At the DFT-LDA level, hexagonal B$_{2}$NP [P$\bar{6}$m2] shows a volume of 13.0 Å³ per atom.
At the DFT (PBEsol) level, orthorhombic intermetallic AuGa$_{3}$ [Amm2] shows a volume of 17.6 Å³ per atom.
At the DFT (PBE) level, CaMg4La [F-43m] shows a volume of 28.1 Å³ per atom.
As measured, unstrained Ti (P63/mmc) has a volume of 17.66 Å³/atom (diffraction). According to GFN1-xTB (tight binding), alpha-Ti ((0001) in-plane biaxial strain of +1%) has a volume of 18.5 Å³ per atom.